At the r2SCAN+rVV10 level, SnAu3KSi2Te6 in P312 shows a K_0 of 34 GPa.
At the r2SCAN level, the (101) surface of PtIrP4 in Pbca (remark: may be polar) shows an E_surf of 1.88 J/m2.
According to r2SCAN, HgSe2 in P3121 has a net magnetization of 0.00 μB/atom.
According to phonons at Γ and the response to a field (r2SCAN+rVV10), Au4SiSe4 in I-42m (temperature: 900, bands: hse06, carriers: holes, doping: 19) has a static dielectric constant used in AMSET of 11.1 and an effective PO phonon energy ħω_PO of 18 meV.
At the r2SCAN level, the (101) surface of WRh in P4/mmm shows a workfunction of 5.11 eV.
At the r2SCAN level, the (11-23) surface of hR24-WB3 in R-3m shows an E_surf of 3.02 J/m2.
Measurements on MnO2 (P42/mnm) find a volume of 9.21 Å³/atom (diffraction). At the r2SCAN level, β-MnO2 in P42/mnm shows a mean atomic volume of 9.2 Å3/atom.
At the r2SCAN+rVV10 level, Bi28Sn11Sr28K4 in P23 shows a shear elastic modulus of 12 GPa and a Young modulus of 33 GPa.
At the optB88-vdW level, cubic perovskite BiRbO3 in Pm-3m shows a mean atomic volume of 16.0 Å3/atom.
According to r2SCAN+rVV10, SnPtSe in P213 has a K_0 of 122 GPa.
According to r2SCAN, the (100) surface of rock-salt LuS has an E_surf of 0.65 J/m2.
At the r2SCAN level, InZn2AgS4 in Pmn21 shows a shear elastic modulus of 24 GPa and a Young modulus of 63 GPa.
At the HSE06 level, InCdSrSbO6 in R3 shows an enthalpy of formation of -1.78 eV/atom.
At the r2SCAN+U level, MnCdO2 in R-3m shows a mean atomic volume of 12.0 Å3/atom.
At the r2SCAN+rVV10 level, NOF3 in R3m shows a shear elastic modulus of 3 GPa and a Young modulus of 7 GPa.
At the the Boltzmann equation for a metal (r2SCAN, scaled by Ziman's formula, with PBEsol's spin-orbit correction) level, InZrHf2B4 in P3m1 (spin-orbit: if heavy) shows a Ziman resistivity ρ_e-ph at T = 77 K (r²SCAN plus SOC correction, if any) of 3.07 μΩ-cm.
At the r2SCAN level, the (0001) surface of Zn2AuRb in R3m shows an E_surf of 0.33 J/m2.
According to Boltzmann equation in PET-MAD, on a structure that the potential relaxed and DFT didn't, YZnAsO in R-3m (temperature: 300) has a MLIP-BTE fraction of phonon thermal conductivity arising from intermode tunneling at 300 K of 3.46 %, a fraction of the scattering of heat-carrying phonons arising from four-phonon (4ph) processes at 300 K in a Boltzmann transport calculation with a machine learning interatomic potential (MLIP) of 8.5 %, a κ-weighted median phonon MFP (MLIP, BTE, 300 K) of 46.0 nm, an a-axis lattice thermal conductivity at 300 K (BTE, machine-learned potential) of 6.00 W m⁻¹ K⁻¹, a lattice thermal conductivity along the b axis at 300 K from the Boltzmann transport equation with a machine-learning potential of 6.00 W m⁻¹ K⁻¹ and a lattice thermal conductivity along [001] at 300 K obtained by solving the BTE with MLIP force constants of 4.01 W m⁻¹ K⁻¹.
When Al2Ru (Fddd) is measured, the thermal conductivity is 13 W/(m K) (polycrystal, 89% dense, 295 K, total conductivity of a poor electrical conductor). According to Boltzmann equation in PET-MAD, on a structure that the potential relaxed and DFT didn't, Al2Ru in I4/mmm (temperature: 300) (remark: without scattering by electrons) has an average lattice thermal conductivity at 300 K from the Boltzmann transport equation with a machine-learned potential of 20.26 W m⁻¹ K⁻¹, a lattice contribution to the thermal conductivity at 300 K, maximum over all directions (Boltzmann transport, machine-learnt potential) of 20.60 W m⁻¹ K⁻¹, a lowest directional lattice thermal conductivity at 300 K from the Boltzmann transport equation with a machine-learning interatomic potential of 20.09 W m⁻¹ K⁻¹, a highest-to-lowest directional ratio of lattice thermal conductivity κ_l at 300 K obtained by solving the BTE with a machine learning potential (MLP) of 1.03, a directionally averaged lattice thermal conductivity κ_L of the isotopically pure crystal at 300 K from the phonon BTE with an ML potential of 21.48 W m⁻¹ K⁻¹ and an a-axis lattice thermal conductivity at 300 K (BTE, machine-learned potential) of 20.09 W m⁻¹ K⁻¹.
At the HSE06 level, Al7Ga5O16 in R3m shows a calculated direct gap E_g^dir of 3.54 eV.
At the r2SCAN level, CoTa4Ge in Cmme shows an enthalpy of formation of -0.28 eV/atom.
According to HSE06, BiNaTeSe in F-43m has a calculated direct gap E_g^dir of 2.02 eV.
According to r2SCAN+rVV10, PbLuMn2Te8 in Amm2 has a density ρ of 6.66 g/cm³, an energy relative to competing phases of 80 meV atom⁻¹, a cohesive energy of the solid of 3.42 eV/atom and a density of states at the Fermi level of 0.24 per eV per atom.
At the optB86b-vdW level, Be2TiC2 in P-3m1 shows an enthalpy of formation of -0.55 eV/atom.
At the PBEsol level, the (001) surface of PdHgAs in I4/mmm shows an E_surf of 0.63 J/m2.
According to r2SCAN, RuV11Si4 in I-42m has a mean atomic volume of 12.7 Å3/atom.
As measured, Ta2BaO6 (orthorhombic) has a band gap of 4.1 eV. At the HSE06 level, Ta2BaO6 in P4/mmm shows a calculated band-gap energy of 3.66 eV.
According to r2SCAN, ErNaO2 in R-3m has a shear elastic modulus of 63 GPa and a Young modulus of 156 GPa.
According to Meep, on r2SCAN with the gap of HSE06, VRhO4 in P43 (gap: HSE06, wavelength: 365, period: 100, width: 30, height: 150) has a polarization extinction ratio (PER) of the wire grid at 365 nm of 29.4 dB and a WGP transmittance at 365 nm of 65 %.
According to r2SCAN+U, ScCm7Mo6O30 in R-3 (temperature: 300) has a 4-phonon to total scattering rate ratio τ_4ph⁻¹/τ_tot⁻¹ for heat-carrying modes (phonon BTE, r2SCAN+U, 300 K) of 16.2 % and a MFP above which phonons contribute half of κ_L at 300 K from the Boltzmann transport equation with r²SCAN+U of 8.7 nm.
Measurements on MgTe2 (Pa-3) find a volume of 28.89 Å³/atom (diffraction). According to r2SCANh, MgTe2 in Pnnm has a mean atomic volume of 30.4 Å3/atom.
According to G₀W₀@r2SCAN, before the exciton, SnSiF6 in R-3m has a one-shot GW bandgap before subtracting the exciton binding energy of 8.42 eV.